First-principles data

According to PBE, RhIr3O8 (space group Cmmm, orthorhombic) (strained +1.12% in shear between [001] and [010]) has a calculated energy gap of 0.00 eV.

According to HSE06@PBE, h-boron nitride has a calculated energy gap of 4.79 eV. When it is measured, the band gap is 5.8 eV (hexagonal, 298 K).

At the HSE06@PBE level, Hf3SiO8 (space group Immm, orthorhombic) (uniaxial strain ∥ [010]: +1.6%, transverse dimensions constant) shows a calculated energy gap of 4.63 eV.

According to PBE+U, SnSiO4 (space group Cmmm, orthorhombic) has a calculated energy gap of 1.82 eV.

According to LDA, MnCoNi6 (space group P4/mmm, tetragonal) (biaxially strained by -1.6% in the (001) plane) has a calculated energy gap of 0.00 eV.

At the PBE level, RbCuTiN2 (space group P-4m2) shows a calculated energy gap of 0.75 eV.

According to HSE06@PBE, 2H-aluminum nitride has a calculated energy gap of 5.54 eV. When AlN (P63mc) is measured, the band gap is 6.02 eV (wurtzite, 298 K).

At the PBE level, SnSi3O8 (space group P3m1, trigonal) shows a calculated energy gap of 3.23 eV.

According to r²SCAN+rVV10, Cd4HgS5 (space group Imm2, orthorhombic) ((001) biaxial strain, ε∥ = +3%, ε⊥ = 0) has a calculated energy gap of 0.95 eV.

At the HSE06@PBE level, monoclinic Ba2BiTaO6 (biaxially strained by -1.5% in the (100) plane) (remark: doubtful: the step to a band edge, which was taken from another method's bands, may not hold here) shows a calculated energy gap of 3.53 eV. In the lab, Ba2BiTaO6 (R-3) shows a band gap of 3.2 eV (film, 40 nm, optical absorption).

At the r²SCAN level, HfZrSn2Se8 (space group C2, monoclinic) (biaxially strained by -3% in the (010) plane) shows a calculated energy gap of 1.05 eV.

According to HSE06@PBE, BaSrZr2O6 (space group P4/mmm, tetragonal) (biaxially strained by -1% in the (001) plane) has a calculated energy gap of 5.12 eV.

At the GW (G0W0 from PBE) level, HZO (space group Pc, monoclinic) (uniaxial strain ∥ [010]: +1.6%) shows a calculated energy gap of 5.63 eV.

At the HSE06 level, NaAs (space group P212121) shows a calculated energy gap of 1.18 eV.

At the r²SCAN+rVV10 level, CoPbH3 (space group Cmcm, orthorhombic) shows a calculated energy gap of 0.00 eV.

At the AM05 level, ZnIn2 (space group I4/mcm, tetragonal) (uniaxial strain ∥ [001]: +1.6%) shows a calculated energy gap of 0.00 eV.

According to HSE06@PBE, Y2InGaO6 (space group P-6m2, hexagonal) has a calculated energy gap of 3.80 eV.

According to HSE06, CdHgSe2 (space group R3m, rhombohedral) has a calculated energy gap of 0.58 eV.

At the PW91 level, L12 AgPt3 (uniaxial strain ∥ [001]: -4.5%, transverse dimensions constant) shows a calculated energy gap of 0.00 eV.

At the HSE06 level, MgMnS2 (space group C2/m, monoclinic) (strained +2.25% in shear between [001] and [010]) shows a calculated energy gap of 3.11 eV.

At the LDA level, Zn2SSe (space group P4/nmm) shows a calculated energy gap of 0.00 eV.

According to PBEsol, Nb4VN5 (space group I4/mmm, tetragonal) (biaxially strained by +3% in the (100) plane) has a calculated energy gap of 0.00 eV.

According to LDA, zinc blende aluminum phosphide ((110) biaxial strain, ε∥ = +2.4%, ε⊥ = 0) has a calculated energy gap of 1.38 eV. When unstrained AlP (F-43m) is measured, the band gap is 2.43 eV.

At the LDA level, a sheet of Ca2CuO2Br2 shows a calculated energy gap of 0.00 eV.

At the PBEsol level, GeTi3O8 (space group P312, trigonal) (uniaxial strain ∥ [0001]: -4.5%, transverse dimensions constant) shows a calculated energy gap of 3.70 eV.

According to mBJ, rhombohedral potassium hexafluoroarsenate has a calculated energy gap of 7.93 eV.

At the HSE06 level, strontium chloride (space group Pnnm, orthorhombic) (fixed CaCl2 cell) shows a calculated energy gap of 6.89 eV. In experiments on unstrained SrCl2 (Fm-3m), the band gap is 7.5 eV.

At the r²SCAN+D4 level, In3GaAs4 (space group R3m, rhombohedral) (remark: doubtful: the gap is so narrow that the bands may be crossed or inverted) shows a calculated energy gap of 0.02 eV. Experiment gives In0.75Ga0.25As (alloy, F-43m) a band gap of 0.57 eV (12 K, band-to-band photoluminescence peak).

According to PW91, 3C-gallium phosphide (uniaxial strain ∥ [110]: +2%, transverse dimensions constant) has a calculated energy gap of 1.45 eV. Measurements on unstrained GaP (F-43m) find a band gap of 2.26 eV (300 K).

According to revPBE, Lu2LaAlO6 (space group I4/m) has a calculated energy gap of 2.11 eV.

At the LDA level, Pb2TiSnO6 (space group P4/mmm, tetragonal) (at 10 gigapascals) shows a calculated energy gap of 1.79 eV.

At the HSE06+D3(BJ) level, wurtzite gallium nitride (biaxially strained by -2% in the (0001) plane) shows a calculated energy gap of 3.08 eV. In the lab, unstrained GaN (wurtzite, P63mc) shows a band gap of 3.4 eV (at Γ).